Simulation summary

Q: What does PET-MAD-S 1.6 (machine-learned potential) give for GeBiSbS₄ in I-4m2, tetragonal?
A: The formation energy per atom is -0.20 eV/atom.

Task: estimate the MACE-MPA-0 (machine-learned potential) result for CaZn3Se4 in Amm2.
Answer: formation energy per atom -0.89 eV/atom

Task: estimate the DFT-LDA result for Si₅Ge₃Sn₂ in R3m, rhombohedral.
Answer: formation energy per atom 0.11 eV/atom

Task: estimate the AM05 result for NbN in Fm-3m.
Answer: formation energy per atom -1.29 eV/atom
As measured, NbN (ε, hexagonal, P63/mmc) has a formation enthalpy of -234 kJ/mol.

Q: What does DFT (PBEsol) give for Sn₄Ge₂Se₃Te₃ in P2/m, monoclinic?
A: The formation energy per atom is -0.26 eV/atom.

Q: What does DFT (r2SCAN) give for Mo₃Co₃Ge₂Si in P-6, hexagonal (remark: doubtful: it includes the strain energy of another functional's geometry)?
A: The formation energy per atom is -0.13 eV/atom.

Q: What does DFT (PBEsol) give for Pb₄ZrO₆ in R-3c, rhombohedral?
A: The formation energy per atom is -1.60 eV/atom.

Task: estimate the DFT (PBEsol) result for Ga₅AlSb₆ in R3, rhombohedral.
Answer: formation energy per atom -0.11 eV/atom

Task: estimate the DFT-LDA result for CrCoSeTe in P3m1, trigonal (remark: doubtful: it includes the strain energy of another functional's geometry).
Answer: formation energy per atom 0.04 eV/atom

Q: What does rVV10 give for MgO (magnesium oxide) in F-43m, cubic?
A: The formation energy per atom is -2.81 eV/atom.
As measured, MgO (Fm-3m) has a formation enthalpy of -600 kJ/mol (powder, tabulated experimental enthalpy).

Q: What does revPBE give for GaAlWO₆ in P-42₁m, tetragonal (remark: doubtful: it includes the strain energy of another functional's geometry)?
A: The formation energy per atom is -2.07 eV/atom.

Q: What does rSCAN give for In₂GaPSb₂ in P3m1, trigonal?
A: The formation energy per atom is -0.24 eV/atom.

Q: What does RPBE give for Y₆ScAlN₈ in C2/m, monoclinic (remark: doubtful: it includes the strain energy of another functional's geometry)?
A: The formation energy per atom is -1.39 eV/atom.

Task: estimate the PET-OMat-S (machine-learned potential) result for CdMoCl₆ in R-3m, rhombohedral (remark: doubtful: it includes the strain energy of another functional's geometry).
Answer: formation energy per atom -1.08 eV/atom

Task: estimate the DFT-LDA result for TaNb2P3 in P-6m2.
Answer: formation energy per atom -1.09 eV/atom

Task: estimate the PET-OMat-S (machine-learned potential) result for Ti₂NCl in P-6m2, hexagonal.
Answer: formation energy per atom -1.14 eV/atom

Task: estimate the vdW-DF2 result for LiHg₅O₃F₅ in R3m, rhombohedral.
Answer: formation energy per atom -1.40 eV/atom

Task: estimate the MACE-MPA-0 (machine-learned potential) result for Cu₂ZnSnS₄ (CZTS) in P4mm, tetragonal (remark: doubtful: it includes the strain energy of another functional's geometry).
Answer: formation energy per atom -0.09 eV/atom
As measured, Cu2ZnSnS4 (I-4) has a formation enthalpy of -468 kJ/mol (at 298 K, by reaction calorimetry from simple sulphides).

Task: estimate the DFT (PBE) result for Os₂B₃C in Pmn2₁, orthorhombic.
Answer: formation energy per atom 0.20 eV/atom

Task: estimate the DFT (PBEsol) result for CuRuRhNi in F-43m, cubic.
Answer: formation energy per atom 0.31 eV/atom

Q: What does DFT-LDA give for AuInSSe in P3m1, trigonal?
A: The formation energy per atom is -0.25 eV/atom.

Task: estimate the DFT (r2SCAN) result for NiAgIn in P6₃/mmc, hexagonal (remark: doubtful: it includes the strain energy of another functional's geometry).
Answer: formation energy per atom 0.17 eV/atom

Task: estimate the DFT (r2SCAN) result for GeMn₂O₄ in Fd-3m, cubic (remark: not the ground state; doubtful: it includes the strain energy of another functional's geometry).
Answer: formation energy per atom -1.88 eV/atom

Q: What does SevenNet-0 (machine-learned potential) give for Na₂PNO₆ in Pm, monoclinic?
A: The formation energy per atom is -1.49 eV/atom.

Task: estimate the PBEsol+D3(BJ) result for CO₂ (carbon dioxide) in I-4m2, tetragonal.
Answer: formation energy per atom -1.07 eV/atom

Q: What does r²SCAN+SOC give for D024 HfPd₃ in P6₃/mmc, hexagonal (remark: doubtful: it includes the strain energy of another functional's geometry)?
A: The formation energy per atom is -0.89 eV/atom.
In the lab, HfPd3 (P63/mmc) shows a formation enthalpy of -354 kJ/mol, or -0.917 eV per atom.

Task: estimate the PBE+U result for BiFe2CoO6 in P21/c.
Answer: formation energy per atom -1.40 eV/atom

Task: estimate the DFT (PBEsol) result for LiTaS₃ in Amm2, orthorhombic.
Answer: formation energy per atom -0.83 eV/atom

Q: What does PET-OMAD-S (machine-learned potential) give for InGa₂P₂As in I-4m2, tetragonal?
A: The formation energy per atom is -0.29 eV/atom.

Task: estimate the PET-OMat-S (machine-learned potential) result for GaAs in P63/mmc.
Answer: formation energy per atom 0.00 eV/atom
In the lab, GaAs (F-43m) shows a formation enthalpy of -71 kJ/mol (298 K).

Q: What does r²SCAN+D3(BJ) give for Al₂PAs in R3m, rhombohedral (remark: doubtful: it includes the strain energy of another functional's geometry)?
A: The formation energy per atom is -0.66 eV/atom.

Q: What does PET-OMAD-S (machine-learned potential) give for Hf₃Ta₂Nb₂N₇ in R3m, rhombohedral?
A: The formation energy per atom is -1.48 eV/atom.